Computed values

monoclinic platinum palladium vanadium silicide (PtPdV6Si4) (Pm); r²SCAN; volume per atom 13.4 Å3/atom
rhombohedral CdSnSTe (R3m); PET-OMat-S (machine-learned potential); volume per atom 27.0 Å3/atom
CdGa2SiO6 (R3); MACE-MPA-0 (machine-learned potential); volume per atom 10.2 Å3/atom
triclinic Co9AgCu2 intermetallic (P-1), biaxial ε∥ = -1.5%, (001) plane; EAM (force field); volume per atom 11.7 Å3/atom
ilmenite-type MgSnO3 (R-3); r²SCAN; volume per atom 11.3 Å3/atom
Ti3S4Se2 (P3m1); r2SCAN+D3(BJ); volume per atom 20.7 Å3/atom
monoclinic tin mercury selenide (SnHgSe2) (Cm); PBEsol; volume per atom 28.8 Å3/atom
hexagonal ordered GaSe0.75S0.25 (P63mc), at a pressure of 1.5 GPa; r2SCAN+D3(BJ); volume per atom 22.7 Å3/atom
BaPdP2 (Cmcm); PET-MAD-S 1.6 (machine-learned potential); volume per atom 21.4 Å3/atom
tetragonal indium aluminum selenide (In2AlSe4) (I-42m); PET-OMat-S (machine-learned potential); volume per atom 31.1 Å3/atom
tetragonal NbCo4Ru5 intermetallic (P4/mmm); PET-OMat-S (machine-learned potential); volume per atom 13.0 Å3/atom
cubic BaTiO3; HSE06; volume per atom 12.6 Å3/atom [lab value: volume = 13.61 Å³/atom (diffraction)]
orthorhombic Nb (Cccm); HSE06; volume per atom 18.3 Å3/atom [lab value: Nb (Im-3m): volume = 18.07 Å³/atom (diffraction)]
rhombohedral As2S2Se (R3m), biaxial ε∥ = -1%, (0001) plane; SevenNet-0+D3(BJ) (machine-learned potential); volume per atom 20.9 Å3/atom
trigonal SnGeIn2O5 (P3m1); r2SCAN+rVV10; volume per atom 13.9 Å3/atom
orthorhombic Ca2HfNb3Ir4 intermetallic (C222), at a pressure of 6 GPa; PBEsol; volume per atom 19.8 Å3/atom
monoclinic Sn2H2Cl4 (P21/c); rVV10; volume per atom 24.5 Å3/atom
orthorhombic zirconium aluminum germanide (ZrAlGe) (Cmcm); PET-OMat-S (machine-learned potential); volume per atom 18.5 Å3/atom
cubic magnesium beryllium selenide (MgBe3Se4) (P-43m); r²SCAN; volume per atom 19.4 Å3/atom
tetragonal lanthanum aluminum oxide (LaAlO) (P4/nmm), biaxial ε∥ = -1%, (001) plane; PBEsol; volume per atom 21.6 Å3/atom
monoclinic ZrSeTe (C2/m); rev-vdW-DF2; volume per atom 27.7 Å3/atom
tetragonal strontium palladium arsenide (Sr2Pd4As3) (I-4m2); PBEsol; volume per atom 20.3 Å3/atom
Ba2SrCu3As3 (R32), +0.5% uniaxial strain along [11-20]; PET-OMat-S (machine-learned potential); volume per atom 24.8 Å3/atom
trigonal TiMo2S2Se4 (P3m1); GFN1-xTB (tight binding) (remark: doubtful: it relaxed to a cell whose proportions differ from the given one's by over 8%); volume per atom 19.4 Å3/atom
monoclinic magnesium cadmium hafnium nitride (MgCd3Hf4N8) (C2); MACE-MPA-0 (machine-learned potential); volume per atom 15.4 Å3/atom
orthorhombic chromium nitride (Cr2N) (Pbcn); PBEsol; volume per atom 9.3 Å3/atom [lab value: Cr2N (P-31m): volume = 9.97 Å³/atom (diffraction)]
monoclinic ordered WSe1.25Te0.75 (Cm), +2.4% [010] uniaxial strain; rev-vdW-DF2; volume per atom 22.8 Å3/atom
trigonal GeP4S7 (P-3m1); r2SCAN+rVV10; volume per atom 18.2 Å3/atom
monoclinic YMn3In9 intermetallic (C2/m); r²SCAN (remark: doubtful); volume per atom 22.3 Å3/atom
hexagonal ruthenium silicide (Ru2Si) (P63/mmc); SevenNet-0 (machine-learned potential); volume per atom 13.4 Å3/atom
orthorhombic ordered PbGe0.75Sn0.25 (Cmm2); r²SCAN; volume per atom 33.5 Å3/atom
CaAgAs (P-6m2); SCAN; volume per atom 22.7 Å3/atom [lab value: CaAgAs (P-62m): volume = 21.32 Å³/atom (diffraction)]